First-principles data

GGA-PBEsol run on CoNi3Mn4 (Im-3m) finished: net magnetic moment = 2.23 μB per atom
r2SCAN+SOC run on FeCo2Ga (Fm-3m) finished: net magnetic moment = 1.29 μB per atom [lab value: saturation moment per atom = 1.26 μB]
r²SCAN run on CoCrAs₂ (100) (Pmn2₁, No. 31), thickness t = 3.5 Å finished: net magnetic moment = 1.01 μB per atom
r²SCAN run on Ti₄CoAl₃ (010) (Cm, No. 8), thickness t = 4.5 Å finished: net magnetic moment = 0.58 μB per atom
LDA (VWN) run on CoPd₄Ni₄ (I4/mmm, No. 139) finished: net magnetic moment = 0.66 μB per atom
HISS run on VPd₃ (0001) (P6₃/mmc, No. 194), thickness t = 4.4 Å finished: net magnetic moment = 0.74 μB per atom
DFT-LDA run on FeRh₂Pt (100) (I4̄m2, No. 119), thickness t = 7.6 Å finished: net magnetic moment = 0.95 μB per atom
GGA-PBEsol run on MnAu₂Zn, (110)-oriented film, approx. thickness 9 Å, Pd instead of the outermost Au finished: net magnetic moment = 1.05 μB per atom
GGA-PBEsol run on MnCoPtAl (110) (F4̄3m, No. 216), thickness t = 8.4 Å finished: net magnetic moment = 1.16 μB per atom
rMS-RPBEl run on vanadium dioxide(R), (110) face, thickness t = 12.8 Å finished: net magnetic moment = 0.33 μB per atom
r2SCAN+rVV10 run on SnIrPtO₆ (Cm, No. 8) finished: net magnetic moment = 0.11 μB per atom
HISS run on CrFeCoGa (110) (F4̄3m, No. 216), thickness t = 8.0 Å finished: net magnetic moment = 1.53 μB per atom
HSE run on Fe3Si4 (C2/m), (010) surface, 9.0 Å film finished: net magnetic moment = 1.01 μB per atom
r²SCAN run on Nb₄V₂C₃, (101̄0)-oriented film, approximately 9 Å in thickness, {11-20}-oriented in the parent hexagonal frame, tantalum in place of the outermost niobium finished: net magnetic moment = 0.15 μB per atom
r2SCAN+D3(BJ) run on Hf₂VS₄Se₂ (C2/m, No. 12), 2D slab, N = 2 layers finished: net magnetic moment = 0.11 μB per atom
HISS run on ScFe₄P₂ (001) (P4₂/mnm, No. 136), thickness t = 8.8 Å finished: net magnetic moment = 1.55 μB per atom